When LaAg (space group Pnma) is calculated with r²SCAN, the mean atomic volume is 28.7 A^3/atom. Experiment gives LaAg (Pm-3m) a volume of 26.58 Å³/atom (diffraction).
When Cu6MnTaS8 (space group P-4m2) is calculated with r²SCAN, the E(VB) − E(VB−1) in the spin channel of the valence-band maximum is 0.00 eV.
We ran r²SCAN on Fe5Se4 (space group I4/m, #87) and found that its mean atoms-in-molecules (AIM) basin volume for Fe is 11.0 Å^3 and its mean atoms-in-molecules (AIM) basin volume for Se is 24.6 Å^3.
When Cl6TlU (space group C2/m, #12) is calculated with r2SCAN+U, the average net Bader charge per Tl atom is 0.84 e, the average net Bader charge per U atom is 2.53 e and the average net Bader charge per Cl atom is -0.56 e.
We ran r2SCAN+rVV10 on Br4CsK2Tl (space group P2/m, #10) and found that its me* along b is 0.48 m0, its effective electron mass at 4° to the c direction is 0.65 m0 and its electron effective mass at 4° from the normal to the bc plane is 1.2 m0.
When I5PtTl2 (space group Fmmm, #69) is calculated with r2SCAN+rVV10, the CIELAB lightness L* is 52, the a* (CIELAB colour) is 7, the color parameter b* is -2 and the chroma in the CIE L*a*b* colour space is 7.
When Al3Ni2Pd (space group P4/mmm, #123) is calculated with r²SCAN, the energy width ΔE of the hyperbolic window is 0.00 eV and the mean interband ε″ (800–2500 nm) is 6.5.
We ran r²SCAN on NiPtScZn (space group I-4m2, #119) and found that its mean atoms-in-molecules (AIM) basin volume for Sc is 9.6 Å^3, its mean atoms-in-molecules (AIM) basin volume for Ni is 14.1 Å^3, its mean atoms-in-molecules (AIM) basin volume for Pt is 22.0 Å^3 and its mean atoms-in-molecules (AIM) basin volume for Zn is 12.8 Å^3.